Simulation summary

crystal; symmetry; system; theory; remark; result; experiment
AgBiS2; R-3m; +3.6% uniaxial strain along [11-20]; CHGNet 0.3.0+D3(BJ) (machine-learned potential); -; softest optical mode frequency at q = 0 (negative if unstable) -89.25 1/cm; -
FeNi; No. 166; -; WC; -; "density of states within about 0.2 eV of the Fermi energy 0.917 states/eV per atom; average electron speed at the Fermi level 3.424 10⁵ m/s; electron spin polarization in an energy window around E_F -57.17 %; maximum spin magnetic moment on a single atom 2.539 μB"; FeNi (alloy, Fm-3m): ordered moment = 2.6 μB (for Fe, neutron diffuse scattering)
CdZnP₂S₆; -; isolated sheet, +2% biaxial strain in its plane; PET-OMat-S (machine-learned potential); -; "E_strain 6.258 meV per atom; average in-plane stress σ_2D (+ tensile, − compressive) 1.464 N/m"; -
FeNiGe; P63/mmc; -; DFT-PBE; -; magnetic moment per atom 0.79 Bohr magnetons per atom; -
Ag₃Sb; No. 25; +3% shear strain between [001] and [010]; DFT (LDA); -; "density of states within about 0.2 eV of the Fermi energy 0.271 states/eV per atom; average electron speed at the Fermi level 9.820 10⁵ m/s; E_strain 1.644 meV per atom; stress in shear 0.958 GPa"; -
Ni₂Pt₂SiGe₃; No. 6; -; DFT-PBEsol; -; "shortest Pt–neighbor distance in the first coordination shell 2.409 angstrom; longest Pt bond length in the first coordination shell 2.907 angstrom"; -
TaWS2Se2; P3m1; -1.5% biaxial strain in the (0001) plane; rSCAN; -; density of states within about 0.2 eV of the Fermi energy 0.409 states/eV per atom; -
AlInSb₂; No. 115; +1.6% uniaxial strain along [001]; DFT-PBE; without LO-TO splitting; highest-frequency Γ mode without LO–TO splitting 302 1/cm; -
β-NaHSO₄; -; -; DFT-PBE; -; E_f -1.52 eV per atom; NaHSO4 (triclinic, P-1): formation enthalpy = -1125 kJ/mol, or -1.666 eV/atom
BiSb5S9; -; sheet; WC; -; electron affinity χ 5.21 eV; -
zinc-blende GaN; F-43m; -; DFT-PBE; -; computed bandgap energy 1.58 eV; band gap = 3.3 eV (zincblende, 0 K, direct)
spinel Cr₂HgS₄; -; +1% uniaxial strain along [001]; DFT-PBE; -; magnetic moment per atom 0.86 Bohr magnetons per atom; unstrained Cr2HgS4 (spinel, Fd-3m): saturation moment per atom = 0.757 μB (4 K)
rock-salt CrN; Fm-3m; -; MACE-MPA-0 (machine-learned potential); not the ground state; "arithmetic mean of the Voigt and Reuss shear moduli 37.51 GPa; isotropic Young's modulus in the Voigt–Reuss–Hill (VRH) scheme 103.6 GPa; elastic stiffness constant C11 319.9 GPa; elastic stiffness constant C12 58.07 GPa; elastic stiffness constant C44 10.37 GPa; Hill-averaged Poisson ratio 0.381"; "Young's modulus = 400 GPa (B1-NaCl); CrN (Fm-3m): C11 = 540 GPa (film, X-ray diffraction strain analysis of a polycrystalline coating), Poisson's ratio = 0.22 (film)"
YLuO₃; No. 156; -; MACE-MPA-0+D3(BJ) (machine-learned potential); -; "arithmetic mean of the Voigt and Reuss shear moduli 56.78 GPa; isotropic Young's modulus in the Voigt–Reuss–Hill (VRH) scheme 152.6 GPa; elastic stiffness constant C11 276.4 GPa; elastic stiffness constant C12 154.0 GPa; elastic stiffness constant C13 110.7 GPa; elastic stiffness constant C33 196.9 GPa"; -
GeSiO₄; No. 44; at 5 GPa; DFT (r2SCAN); doubtful; m_h* (harmonic average over directions) 1.984 mₑ; -
Sn₃ZrC₄; No. 215; -; RPBE; -; computed direct band gap 2.231 eV; -